Computed values

| Compound | Symmetry | Case | lab value | Theory | Remark | Result |
|---|---|---|---|---|---|---|
| YLaCl$_{6}$ | #174 | ε$_{biax}$ = +1% in the (0001) plane | - | GGA-PBEsol | - | E$_{strained}$ − E$_{unstrained}$ 0.223 meV atom⁻¹; average in-plane stress (tensile positive) 0.399 GPa |
| sodium tetrafluoroaurate (NaAuF$_{4}$) | #140 | - | - | PBE+D3(BJ) | doubtful | hole eff. mass (directional harmonic avg.) 2.269 m₀ |
| wurtzite GaSb | P63mc | - | - | GGA-PBE | - | wavenumber of the lowest-lying optical phonon at the Brillouin zone centre (negative if imaginary) 38.26 1/cm |
| TaV$_{2}$N$_{3}$ | #187 | - | - | PET-OMat-S (machine-learned potential) | - | ΔH$_{f}$ -1.17 eV/atom |
| MgY$_{4}$ScFe$_{2}$ | #166 | - | - | MS2 | doubtful: it includes the strain energy of another functional's geometry | ΔH$_{f}$ 0.20 eV/atom |
| ordered W$_{0.6}$Mo$_{0.4}$Si$_{2}$ | #12 | - | - | vdW-DF-C09 | - | calculated energy band gap 0.00 eV |
| SnSiGe2 | R3m | +3% biaxial strain in the (0001) plane | - | GGA-PBE | - | electronic density of states near the Fermi level (within about 0.2 eV) 0.069 states/eV per atom; E$_{strained}$ − E$_{unstrained}$ 17.40 meV atom⁻¹; average in-plane stress (tensile positive) 3.489 GPa |
| ordered Mo$_{0.5}$W$_{0.5}$S$_{2}$ | #187 | ε$_{biax}$ = +1% in the (0001) plane | - | optB88-vdW | without LO-TO splitting | top zone-centre optical mode 446 1/cm |
| Ba$_{2}$SrTi$_{3}$O$_{9}$ | #65 | +2% biaxial strain parallel to (001), zero out-of-plane strain | - | r²SCAN | - | average distance from each atom to its closest neighbor 2.167 Å; shortest Ba nearest-neighbour distance 2.832 Å; longest center-to-vertex distance in the Ba coordination polyhedron 2.908 Å |
| GeSb$_{2}$SeTe$_{3}$ | - | atomically thin sheet | - | GGA-PBE | - | ΔH$_{f}$ -0.14 eV/atom |
| Ni$_{4}$TiSiO$_{8}$ | #216 | - | - | mBJ | - | hole eff. mass (directional harmonic avg.) 1.820 m₀; maximum spin magnetic moment on a single atom 1.762 μB |
| Bi$_{2}$MnFeO$_{6}$ | #146 | - | - | LDA | - | electronic density of states near the Fermi level (within about 0.2 eV) 0.400 states/eV per atom; spin polarization around the Fermi energy -98.23 %; maximum spin magnetic moment on a single atom 3.477 μB |
| RbNaLi$_{2}$O$_{2}$ | #31 | uniaxial strain ε = +1.2% along [001] | - | PBE0@PBE | - | calculated minimum direct energy gap 3.800 eV |
| SrBeS$_{4}$ | #14 | - | - | GGA-PBE | doubtful | conduction-band effective mass 0.40 m₀ |
| LuScSi$_{2}$O$_{7}$ | #5 | - | - | GGA-PBEsol | - | conduction-band effective mass 1.98 m₀ |
| ordered Cd$_{0.5}$Zn$_{0.5}$O | #156 | ε$_{biax}$ = +1.5% in the (0001) plane | - | GGA-PBE | - | mean atomic volume 14.9 Å³/atom |
| Mn$_{2}$ZrSnO$_{6}$ | #146 | - | - | rigid-ion Morse (force field) | - | wavenumber of the lowest-lying optical phonon at the Brillouin zone centre (negative if imaginary) 135.6 1/cm |
| CaSnCl$_{4}$ | #129 | - | - | LDA | - | hole eff. mass (directional harmonic avg.) 1.431 m₀ |
| MgCu$_{2}$ | #227 | ε$_{biax}$ = -1.5% in the (111) plane | unstrained MgCu2 (MgCu2 type (C15), Fd-3m): a = 7.04 Å; unstrained MgCu2 (Fd-3m): density 5.76 g/cm³ (single crystal, 298 K) | GGA-PBEsol | - | lattice parameter along the a axis 6.899 Å; crystallographic density D$_{x}$ 6.129 g/cm3; average distance from each atom to its closest neighbor 2.565 Å; shortest Cu nearest-neighbour distance 2.417 Å; longest center-to-vertex distance in the Cu coordination polyhedron 2.460 Å; (111) out-of-plane strain 1.119 % |
| KBiZr$_{2}$O$_{6}$ | #225 | - | - | r²SCAN | - | ΔH$_{f}$ -2.64 eV/atom |
| bismuth tellurochloride (BiTeCl) | #186 | ε$_{biax}$ = +1% in the (0001) plane | - | revPBE+D3(BJ) | - | mean atomic volume 31.8 Å³/atom |
| zinc-blende InAs | F-43m | -4.5% biaxial strain in the (001) plane, other dimensions held | unstrained InAs (F-43m): highest zone-centre phonon 217 cm⁻¹ (at room temperature, by Raman scattering) | MACE-MPA-0 (machine-learned potential) | without LO-TO splitting | top zone-centre optical mode 241 1/cm |
| iron monosilicide (FeSi) | #216 | - | FeSi (phase not stated): saturation moment per atom 0.1 μB (5 K, disordered alloy, per Fe atom, magnetisation measurements) | HSE06 | - | magnetic moment per atom 1.22 μB per atom |
| PbCdSe$_{2}$ | #156 | - | - | HSE06@PBE | - | calculated minimum direct energy gap 2.216 eV |
| WReSe$_{4}$ | #187 | - | - | LDA | doubtful: it includes the strain energy of another functional's geometry | ΔH$_{f}$ -0.35 eV/atom |
| corundum-type Mg$_{4}$Ta$_{2}$O$_{9}$ | - | ε$_{biax}$ = -1.5% in the (11$\bar{2}$0) plane | unstrained Mg4Ta2O9 (P-3c1): a = 5.163, c = 14.035 Å (single crystal, single-crystal X-ray diffraction) | r²SCAN | - | lattice parameter along the a axis 5.107 Å; lattice parameter c 13.82 Å; crystallographic density D$_{x}$ 6.337 g/cm3; average distance from each atom to its closest neighbor 1.954 Å; shortest Ta nearest-neighbour distance 1.897 Å; longest center-to-vertex distance in the Ta coordination polyhedron 2.116 Å |
| YGaAlN$_{3}$ | #44 | - | - | GGA-PBE | - | wavenumber of the lowest-lying optical phonon at the Brillouin zone centre (negative if imaginary) -220.7 1/cm; orientationally averaged electronic relative permittivity ε$_{r}$,∞ 8.408; direction-averaged n(0) 2.900 |
| LuDyFe$_{4}$ | #216 | ε$_{biax}$ = -2.4% in the (001) plane | - | GGA-PBEsol | - | calculated energy band gap 0.00 eV |
| L10 iron palladium | #123 | AFM, alternating (100) planes | - | GGA-PBEsol | - | crystallographic density D$_{x}$ 10.24 g/cm3; average distance from each atom to its closest neighbor 2.630 Å |
| HfZrTi$_{2}$O$_{8}$ | #12 | uniaxial strain ε = -1.5% along [001] | - | GGA-PBE | - | longest center-to-vertex distance in the Hf coordination polyhedron 2.105 Å; average lateral strain 0.537 % |
| La4N3F3 | P2/m | - | - | GGA-PBE | - | ΔH$_{f}$ -2.33 eV/atom |
| BaSrOSe | #123 | - | - | vdW-DF-C09 | - | calculated energy band gap 1.77 eV |